First-principles data

formula & symmetry & case & theory & remark & result & lab value \\
\hline
Hf$_3$TiTe$_8$ & - & nanosheet & DFT (PBEsol) & - & mean distance to the nearest neighbour 2.817 Å; height between the outermost atoms 3.589 Å; lattice constant a 3.828 Å; lattice constant b 13.29 Å; mean distance from the Te site to its 3 nearest neighbours 2.834 Å & - \\
HfGeSi4N8 & Pm & - & DFT (PBE) & - & static dielectric constant 9.6 & - \\
W3MoO8 & - & sheet & HSE06@PBE & - & calculated band gap 2.07 eV & - \\
CdZn$_6$O$_7$ & Imm2, orthorhombic & - & DFT (PBEsol) & - & longest distance from O to its first shell of neighbours 2.189 Å & - \\
Sn$_4$Se$_5$S$_3$ & Cm, monoclinic & - & DFT (PBEsol) & - & formation energy -0.37 eV/atom & - \\
scandia & R3m, rhombohedral & - & rigid-ion Morse (force field) & without LO-TO splitting & highest zone-center phonon frequency 850 cm-1 & Sc2O3 (Ia-3): highest zone-centre phonon = 669 cm⁻¹ (powder, Raman) \\
Cd$_2$TeS & P4/mmm, tetragonal & - & HSE06 hybrid DFT & - & calculated band gap 0.00 eV & - \\
Al2NP & P3m1 & - & r²SCAN+rVV10 & - & volume 14.9 Å³/atom & - \\
zinc sulphide & P6$_3$/mmc, hexagonal & - & DFT (PBE) & - & volume 16.8 Å³/atom & ZnS (8-layer polytype, P63mc): volume = 19.71 Å³/atom (diffraction) \\
t-selenium & - & - & DFT-LDA & - & volume 23.5 Å³/atom & volume = 27.10 Å³/atom (diffraction) \\
Ti$_2$Ru$_2$AsP & P-6, hexagonal & on the lattice of Hf2Ru2AsP & DFT-LDA & - & calculated band gap 0.00 eV & - \\
MnFe$_2$Ni$_9$ & P-3m1, trigonal & -0.75% biaxial strain in the (0001) plane & DFT (PBEsol) & - & net magnetic moment 1.17 μB/atom & - \\
HgZnS$_2$ & P3m1, trigonal & - & PBE+U & - & hole mass (harmonic mean over directions) 0.166 m_e & - \\
ZnGeO$_2$ & P4/nmm, tetragonal & - & DFT-LDA & - & hole mass (harmonic mean over directions) 0.923 m_e & - \\
orthorhombic Hf2BaSrO6 & Cmmm & in the SrBaTi2O6 lattice & DFT (PBE) & - & lowest optical phonon at the zone centre (negative if imaginary) 39.16 cm⁻¹; mean electronic relative permittivity 4.538; long-wavelength refractive index (mean over directions) 2.130 & - \\
SrBe3O4 & P-62c & - & r2SCAN meta-GGA & - & volume 10.2 Å³/atom & volume = 10.21 Å³/atom (diffraction) \\